Calculated properties

formula; symmetry; theory; V/N [A^3/atom]; expt.
Zn5S2Se2Te; No. 119; Stillinger-Weber (force field); 22.9; -
NiS; Fm-3m; DFT-PBE; 13.2; NiS (R3m): volume = 13.96 Å³/atom (diffraction)
ZrSiO4; No. 119; DFT-PBEsol; 11.4; ZrSiO4 (I41/amd): volume = 10.93 Å³/atom (diffraction)
InBN2; No. 156; PET-OMAD-S (machine-learned potential); 10.5; -
CdZnSe2; No. 156; Stillinger-Weber (force field); 25.1; -
HgTe; No. 216; Stillinger-Weber (force field); 33.7; volume = 33.85 Å³/atom (diffraction)
AgCu2Sn; No. 63; DFT-r2SCAN; 15.7; -
β-TaNO; P21/c; PET-OMAD-S (machine-learned potential); 10.6; volume = 10.66 Å³/atom (diffraction)
Sb2Se2Te; No. 160; PET-OMAD-S+D3(BJ) (machine-learned potential); 26.4; volume = 28.79 Å³/atom (diffraction)
In4AlAs3PSb; No. 1; PBEsol+D3; 27.4; -
InGa2N3; No. 8; PET-OMat-S+D3(BJ) (machine-learned potential); 12.8; -
SnCSi4; No. 8; DFT-r2SCAN; 19.6; -